First-principles data

Formula  Symmetry  Case  Functional  Remark  Calculated band gap [eV]  lab value
Ca2P  R-3m  -  DFT (LDA)  -  0.00  -
Pb  -  slab model of the (0001) surface, ca. 15 Å thick, outermost lead exchanged for germanium  DFT (LDA)  -  0.00  -
AgAlSSe(010)  Cc  film 4.2 angstroms in thickness  PBE+D3(BJ)  -  2.72  -
α-LiFeO2-type LiInO2  -  -  HSE06@PBE  -  3.33  band gap = 4.0 eV (tetragonal, powder, UV-vis diffuse reflectance)
PbTiO3  I4/mcm  -  DFT (LDA)  -  1.38  -
In2AlNP2(11-20)  P3m1  film 7.7 angstroms in thickness  PBE+D3(BJ)  -  0.94  -
CdSe(001)  Fm-3m  film 14.3 angstroms in thickness  DFT-PBEsol  -  0.00  bulk CdSe (hexagonal, P63mc): band gap = 1.8 eV
MnFe3(010)  C2/m  film 3.6 angstroms in thickness  DFT (LDA)  doubtful  0.00  -
Na4MgTe2Cl2  I4/mmm  -  DFT (LDA)  -  0.80  -
KSrCO3F  P-6m2  -  HSE06@PBE  -  5.94  optical gap = 6.36 eV (single crystal, UV transmission cut-off wavelength)
Ta2O5  Cmmm  -  HSE06@PBE  -  3.96  Ta2O5 (phase not stated): band gap = 3.9 eV
Ca2SbBr  P-6m2  (11-20) surface, 7.9 Å film  PBE+D3(BJ)  -  1.14  -
fluorite-type LuH2  Fm-3m  -  DFT (LDA)  -  0.00  band gap = 0 eV (cubic fluorite, metallic, no gap)
ordered Hf0.5Zr0.5O2(100)  Pmmn  film 3.6 angstroms in thickness  PBE0@PBE  -  6.24  -
ordered CdS0.5Se0.25Te0.25  Pm  -  HSE06@PBE  -  0.99  -
columbite TiO2(001)  -  film 7.3 angstroms in thickness  DFT (LDA)  -  2.13  TiO2 (Pbcn): band gap = 3.18 eV (powder, nanostructure, valence-loss EELS and UV-VIS diffuse reflectance)